compound & space group & case & method & remark & result & experimental value \\
\hline
SrMg$_{2}$Ir$_{4}$Si$_{4}$ & No. 121 & -1% [100] uniaxial strain & GGA-PBEsol & - & density of states within about 0.4 eV of the Fermi level 0.384 states/eV per atom; energy relative to the unstrained cell 0.973 meV/atom; uniaxial stress, positive in tension -1.724 GPa & - \\
CoNi2Pd & P4/mmm & -1% biaxial strain in the (001) plane & GGA-PBEsol & - & density of states within about 0.2 eV of the Fermi level 1.082 states/eV per atom; mean Fermi velocity 3.213 10⁵ m/s; spin polarisation near the Fermi level -64.85 %; largest spin moment on one atom 1.754 μB; magnetocrystalline anisotropy (positive for an easy axis) -0.028 meV/atom; magnetocrystalline anisotropy per volume (positive for an easy axis) -0.396 MJ/m³ & - \\
BaSr2O3 & C2/m & - & HSE & - & volume 18.4 Å³ per atom & - \\
MgMnMo$_{2}$O$_{8}$ & No. 3 & +0.5% (010) biaxial strain & HSE & - & volume 11.2 Å³ per atom & - \\
RuPdNi$_{2}$B$_{2}$ & No. 42 & -1.6% (010) biaxial strain & GGA-PBEsol & - & energy relative to the unstrained cell 7.228 meV/atom; mean in-plane stress, positive in tension -7.487 GPa & - \\
RhNi$_{3}$Ag$_{4}$ & No. 160 & - & r²SCAN & - & net moment 0.32 μB per atom & - \\
Ca$_{5}$Pb$_{4}$Al & No. 123 & external pressure of 2 GPa & HSE & - & volume 27.8 Å³ per atom & - \\
BaCuBiS$_{3}$ & No. 11 & -0.75% [010] uniaxial strain & MACE-MPA-0 (machine-learned potential) & - & volume 26.0 Å³ per atom & - \\
HfSiO$_{4}$ & No. 65 & - & LDA & - & volume 10.0 Å³ per atom & HfSiO4 (I41/amd): volume 10.73 Å³/atom (diffraction) \\
Ba$_{6}$MgZn$_{2}$In$_{3}$ & No. 71 & - & r²SCAN & doubtful: the k-mesh, or the interpolation on it, may be too coarse & lattice constant a 5.940 Å; lattice constant b 8.503 Å; lattice constant c 17.84 Å & - \\
PdCo2Pt5Ni2 & P2/m & -2% uniaxial strain along [100] & HSE & - & density of states within about 0.2 eV of the Fermi level 0.268 states/eV per atom; spin polarisation near the Fermi level -0.58 %; largest spin moment on one atom 2.453 μB; energy relative to the unstrained cell 3.049 meV/atom; uniaxial stress, positive in tension -3.369 GPa & - \\
K$_{2}$TeO$_{4}$ & No. 139 & cell parameters taken from Rb$_{2}$TeO$_{4}$ & r²SCAN & - & hole mass (harmonic mean over directions) 2.467 m_e; shear modulus (Hill average) 30.22 GPa; Young's modulus (Hill average) 65.13 GPa; elastic constant C11 174.5 GPa; elastic constant C12 10.99 GPa & - \\
Y$_{4}$Ag$_{4}$Se$_{3}$STe$_{4}$ & No. 6 & - & r²SCAN & - & calculated smallest direct gap 2.012 eV & - \\
YZnPTe & R-3m & - & SCAN+rVV10 & doubtful: the gap is so narrow that the bands may be crossed or inverted & calculated smallest direct gap 0.186 eV & - \\
CsInCl3 & R-3 & - & SevenNet-l3i5 (machine-learned potential) & - & energy of formation -1.51 eV per atom & - \\
PdAu2 & C2/m & - & GGA-PBEsol & - & energy of formation -0.08 eV per atom & - \\